With r2SCAN, we obtain for CuCd₂InSe₄ (Cm, No. 8) (+2% biaxial strain in the (010) plane) a lowest zone-centre optic mode frequency (negative when imaginary) of 38.49 cm^-1.

With r2SCAN, we obtain for GaAl3P3Sb (Cm) a calculated minimum direct band gap of 0.656 eV.

Calculations on tetragonal ZrO₂ (+1.5% shear strain between [100] and [001]) with rigid-ion Morse (force field) (remark: doubtful) yield a strain-induced change in total energy of 0.859 meV per atom and a shear stress of 1.663 GPa.

Calculations on zinc-blende AlAs (+1.5% uniaxial strain along [110]) with optB88-vdW yield a volume per atom of 23.6 Å³/atom. As measured, unstrained AlAs (F-43m) has a volume of 22.67 Å³/atom (diffraction).